Task: estimate the r2SCAN result for Sn3PO4F3 (No. 146) (remark: without LO-TO splitting).
Answer: highest phonon wavenumber at q = 0 (without LO–TO splitting) 1046 1/cm
Measurements on it find a highest zone-centre phonon of 1058 cm⁻¹ (powder, FTIR absorption in KBr).

Q: What does HSE06+D3(BJ) give for Hf3S2Se3Te (P3m1) (remark: without LO-TO splitting)?
A: The highest phonon wavenumber at q = 0 (without LO–TO splitting) is 317 1/cm.

Q: What does PET-OMAD-S (machine-learned potential) give for Zn3Pb3Se5Te (No. 156) (remark: without LO-TO splitting)?
A: The highest phonon wavenumber at q = 0 (without LO–TO splitting) is 210 1/cm.

Q: What does r2SCAN+D3(BJ)-ATM give for Mg2CaH6 (No. 123) (+1.6% (110) biaxial strain) (remark: without LO-TO splitting)?
A: The highest phonon wavenumber at q = 0 (without LO–TO splitting) is 1715 1/cm.

Task: estimate the PBEsol result for Ca3WO6 (tricalcium tungstate) (No. 12) (-3% [100] uniaxial strain) (remark: without LO-TO splitting).
Answer: highest phonon wavenumber at q = 0 (without LO–TO splitting) 817 1/cm
As measured, unstrained Ca3WO6 (P21/c) has a highest zone-centre phonon of 811 cm⁻¹ (powder, Raman).

Task: estimate the PBEsol result for In2GaZnAu4Ca2 (No. 21) (same cell size and shape as Ba2Au4ZnGaIn2) (remark: without LO-TO splitting).
Answer: highest phonon wavenumber at q = 0 (without LO–TO splitting) 155 1/cm

Task: estimate the HSE06 result for CaIn2SnO6 (R3) (at 9 GPa) (remark: without LO-TO splitting).
Answer: highest phonon wavenumber at q = 0 (without LO–TO splitting) 673 1/cm

Q: What does LDA give for BiNa2IO6 (No. 225) (remark: without LO-TO splitting)?
A: The highest phonon wavenumber at q = 0 (without LO–TO splitting) is 661 1/cm.

Q: What does PET-OMat-S (machine-learned potential) give for AlAgNi (No. 63) (remark: doubtful: this method may have relaxed the cell to another structure than the given one; without LO-TO splitting)?
A: The highest phonon wavenumber at q = 0 (without LO–TO splitting) is 318 1/cm.

Task: estimate the PBEsol result for eta-Hf3N2 (No. 166) (at 4.5 GPa) (remark: without LO-TO splitting).
Answer: highest phonon wavenumber at q = 0 (without LO–TO splitting) 523 1/cm

Q: What does MACE-MPA-0 (machine-learned potential) give for Hf4O (Pm-3m) (remark: without LO-TO splitting)?
A: The highest phonon wavenumber at q = 0 (without LO–TO splitting) is 367 1/cm.

Q: What does rev-vdW-DF2 give for Sb4Se3 (No. 166) (+1% [1-100] uniaxial strain) (remark: without LO-TO splitting)?
A: The highest phonon wavenumber at q = 0 (without LO–TO splitting) is 185 1/cm.

Q: What does PBEsol give for Al3NAs2 (I-4m2) (at 4 GPa) (remark: without LO-TO splitting)?
A: The highest phonon wavenumber at q = 0 (without LO–TO splitting) is 511 1/cm.

Q: What does r2SCAN give for AlGaS5 (I-4) (remark: without LO-TO splitting)?
A: The highest phonon wavenumber at q = 0 (without LO–TO splitting) is 480 1/cm.

Q: What does PBEsol give for WMo3O12 (No. 1) (+3% (001) biaxial strain) (remark: without LO-TO splitting)?
A: The highest phonon wavenumber at q = 0 (without LO–TO splitting) is 1029 1/cm.

Task: estimate the PBEsol result for NiCo2Ru2 (No. 10) (remark: without LO-TO splitting).
Answer: highest phonon wavenumber at q = 0 (without LO–TO splitting) 281 1/cm